[HSE06 hybrid DFT] alpha-AlO(OH): compression modulus = 155 GPa [lab value: bulk modulus = 145.3 GPa (ultrasonics by Haussühl)]